{"formula": "LaNaOSe", "sg": "R3m", "xc": "SevenNet-0+D3(BJ) (machine-learned potential)", "lowest optical phonon frequency at Γ (imaginary shown as negative) [1/cm]": 107.9}
{"formula": "Mo3W2Al", "sg": "Pm", "xc": "EAM (force field)", "bulk elastic modulus [GPa]": 216}
{"formula": "VReS3Te", "sg": "Pmn2_1", "xc": "PBE+D3(BJ)", "a-axis length [Å]": 3.182, "cell length b [Å]": 5.498, "c-axis lattice parameter [Å]": 12.49, "density ρ [g cm⁻³]": 7.006, "average nearest-neighbor distance ⟨dNN⟩ [Å]": 2.402, "mean interlayer spacing ⟨d⟩ [Å]": 6.244}
{"formula": "W3NbC4", "sg": "Pm-3m", "xc": "PBEsol", "bulk elastic modulus [GPa]": 375}
{"formula": "Sn2InPt3Lu3", "sg": "Amm2", "xc": "LAK", "computed band gap Eg [eV]": 0.00}
{"formula": "rock salt SnS", "expt.": "SnS (Pnma): longitudinal speed of sound = 3.715 km/s (ultrasonic pulse echo), transverse speed of sound = 1701 m/s, or 1.701 km/s (ultrasonic pulse echo); SnS (phase not stated): Debye temperature = 270 K (80 K)", "xc": "SevenNet-0 (machine-learned potential)", "polycrystalline longitudinal sound velocity [km s⁻¹]": 3.933, "transverse wave speed cT in a polycrystalline solid [km s⁻¹]": 1.925, "Debye characteristic temperature from elastic data [K]": 220.1}
{"formula": "NbTaN2", "sg": "P-3m1", "xc": "PBE", "density of states N(E) averaged over approximately EF ± 0.2 eV [states/eV per atom]": 0.275}
{"formula": "NbTiO4", "sg": "Cmmm", "case": "(100) face, t_film = 13.2 Å", "xc": "PBEsol", "surface energy γ [J/m2]": 0.74}
{"formula": "InGaO3", "sg": "Cm", "case": "neutral In vacancy (4-fold site), 30-atom cell, from the pure elements", "xc": "PBE", "remark": "doubtful: it includes the strain energy of another functional's geometry", "ΔEf [eV]": 6.79}
{"formula": "CdBe5O6", "sg": "Cm", "case": "neutral vacant O site (site 5 of 6), 36-atom host supercell, chemical potentials taken from the elemental phases", "xc": "TPSS", "remark": "doubtful: it includes the strain energy of another functional's geometry", "ΔEf [eV]": 5.67}
{"formula": "t-ZrO2", "case": "(100) face, t_film = 9.1 Å", "xc": "PBEsol", "IP [eV]": 5.12}
{"formula": "NbTa2N3", "sg": "R32", "xc": "PBE", "bulk elastic modulus [GPa]": 330}
{"formula": "Ga4AlB3N4As4", "sg": "P3m1", "xc": "r2SCAN+rVV10", "computed band gap Eg [eV]": 0.00}
{"formula": "SnGe2", "sg": "P-3m1", "xc": "PBE", "E_f [eV per atom]": 0.04}
{"formula": "cubic Ag2O", "case": "(111) face, t_film = 8.3 Å", "xc": "PBE", "surface energy γ [J/m2]": 0.48}
{"formula": "Cd2AsCl", "sg": "P3m1", "case": "(11-20) face, t_film = 6.6 Å", "xc": "PBEsol", "surface energy γ [J/m2]": 0.20}
{"formula": "Ge7Si", "sg": "P3m1", "case": "neutral vacant Si site, 32-atom cell, Ge-rich growth conditions", "xc": "PBE", "ΔEf [eV]": 2.18}
{"formula": "Si2GeO6", "sg": "C2", "xc": "PBE", "enthalpy of mixing ΔH_mix from the P3121 end members SiO2 and GeO2 [meV atom⁻¹]": 6.807}
{"formula": "CaMg2Sb2", "sg": "P-3m1", "case": "(0001) surface, 7.5 Å film", "xc": "HSE06@PBE", "IP [eV]": 4.31}
{"formula": "anti-CdCl2-type Cs2O", "sg": "R-3m", "case": "(11-20) face, t_film = 4.1 Å", "expt.": "Cs2O (R-3m): electron affinity = 0.6 eV (n-type)", "xc": "PBEsol", "CBM depth below vacuum [eV]": 1.23}
{"formula": "CdZn2O3", "sg": "Cmc2_1", "case": "(100) face, t_film = 15.4 Å", "xc": "BLYP+D3(BJ)", "IP [eV]": 5.86}
{"formula": "α-GeSe", "sg": "Pnma", "expt.": "smallest direct gap = 1.15 eV (single crystal, room-temperature absorption)", "xc": "HSE06", "computed Eg (direct) [eV]": 1.359}
{"formula": "Sn3ZrSi4S2O14", "sg": "Pm", "xc": "PBE", "hole effective mass mh* harmonically averaged over directions [mₑ]": 1.255, "enthalpy of mixing ΔH_mix from the Cm end members Zr2Si2SO7 and Sn2Si2SO7 [meV atom⁻¹]": -14.91}
{"formula": "LaNi2As2", "sg": "P4/nmm", "case": "(100) surface, 4.2 Å film", "xc": "PBE", "workfunction [eV]": 3.81}